Calculated properties

DFT (PBEsol) gives CsBeSb [P-6m2, #187] (remark: doubtful) an average high-frequency dielectric constant of 8.288 and a direction-averaged n(0) of 2.879.
DFT (PBEsol) predicts that CaFe2Si2 [I4/mmm, #139] (+2% strain applied along the [100] axis) has a density of states within about 0.2 eV of the Fermi energy of 0.873 states/eV per atom, a near-EF spin polarization of -39.24 %, a max. atomic spin moment ms of 0.633 μB, a strain energy of 3.355 meV/atom and a stress along the uniaxial loading direction (positive for tension) of 3.244 GPa.
hybrid DFT (HSE06) predicts that Ca4Sn2Se7S [Pm] has a crystal density of 4.514 g/cc, a mean nearest-neighbour distance of 2.726 Å, an a of 7.422 Å, a unit-cell edge length b of 4.108 Å, a lattice constant c of 11.86 Å and an interaxial angle β in the conventional cell of 90.17 deg.
r2SCAN+SOC predicts that HfCuAl [Immm, #71] (at the lattice parameters of HfCuZn) has a density of states within about 0.2 eV of the Fermi energy of 0.691 states/eV per atom.
DFT (PBEsol) predicts that delta′-Ti2N [I41/amd] (-1% biaxial strain in the (001) plane) has a density of states within about 0.2 eV of the Fermi energy of 0.395 states/eV per atom, a strain energy of 3.839 meV/atom and an average in-plane stress (σxx + σyy)/2 (tensile > 0) of -5.168 GPa.
hybrid DFT (HSE06) gives GaAl2N3 [Immm, #71] (-0.8% strain applied along the [010] axis) a computed band-gap energy of 4.18 eV. In experiments on GaAl2N3 (alloy, P63mc), the band gap is 4.87 eV (film, optical transmittance and reflectance).
hybrid DFT (HSE06) gives Si2S [Cmcm, #63] (pressurized to 2 GPa) a computed lowest direct bandgap of 0.540 eV.
PET-OMAD-S (machine-learned potential) predicts that Sr3Be3SbAs2H3 [R3, #146] has a volume of 16.7 Å³ per atom.